Computed values

TiMo2S6 [Cm] by TM -> density of states within about 0.4 eV of the Fermi energy 0.378 states/eV per atom
wurtzite-derived Mg2PN3, selenium-for-nitrogen substitution (next to 2 P), 1 in every 18 substituted by WC -> computed width of the largest electronic gap close to EF 2.407 eV, computed E_LUMO − E_HOMO 0.195 eV; vs experiment: undoped Mg2PN3 (Cmc21): band gap 5.3 eV (powder, N K-edge X-ray emission and absorption spectroscopy)
Se1 Te1 Zr1, bismuth-for-selenium substitution in a sheet, 1 in every 12 substituted by r2SCAN+D3(BJ)-ATM (remark: doubtful) -> vacuum work function 5.27 eV
Li2 Si1 Zn1 [P63/mmc, No. 194], (0001) facet, 12.2 Å thin film by MS-PBEl -> computed band gap Eg 0.00 eV
Cu2 Ta1 [P6/mmm, No. 191], (11-20) facet, 6.3 Å thin film by r²SCAN -> density of states within about 0.2 eV of the Fermi energy 0.869 states/eV per atom
Cu1 Rh5 Y6 [Cmmm, No. 65], (010) facet, 7.2 Å thin film by HISS (remark: doubtful) -> density of states within about 0.2 eV of the Fermi energy 0.524 states/eV per atom
Ge2 Ni3 Si1 Ti3 [P-62m, No. 189], (10-10) facet, 10.7 Å thin film by BEEF-vdW (remark: doubtful: it includes the strain energy of another functional's geometry) -> surface energy γ 2.18 J/m^2
Ga1 O5 Sr1 W1 [C2/c, No. 15], (010) facet, 9.1 Å thin film by r²SCAN -> conduction band minimum below the vacuum level 3.54 eV
Nb2 Pt3 [Immm, No. 71], (001) facet, 14.2 Å thin film by r²SCAN -> surface energy γ 2.59 J/m^2
BaSrZrTiO6 [F-43m] by rigid-ion Morse (force field) -> bulk modulus K 171 GPa
Ni2 Rh1 Zn3 [P4/mmm, No. 123], gold-for-nickel substitution, 1 in every 8 substituted by WC -> density of states within about 0.4 eV of the Fermi energy 0.394 states/eV per atom
fluorite-type PtSn2 [Fm-3m, No. 225], tungsten-for-tin substitution, 1 in every 16 substituted by BEEF-vdW -> density of states within about 0.4 eV of the Fermi energy 0.448 states/eV per atom
Au3 Rh2 Zn4 [P-3m1, No. 164], (10-10) facet, 7.4 Å thin film by GGA-PBEsol -> vacuum work function 4.69 eV
Nb2 S8 Ta1 W1 [Imm2, No. 44] by rev-vdW-DF2 -> computed band gap Eg 0.00 eV
Co3 Hf1 Zr2 [P-3m1, No. 164], (10-10) facet, 11.5 Å thin film by r²SCAN (remark: doubtful) -> surface energy γ 2.30 J/m^2
ordered Hf0.375Ti0.625N [R-3m, No. 166] by AM05 -> density of states within about 0.4 eV of the Fermi energy 0.381 states/eV per atom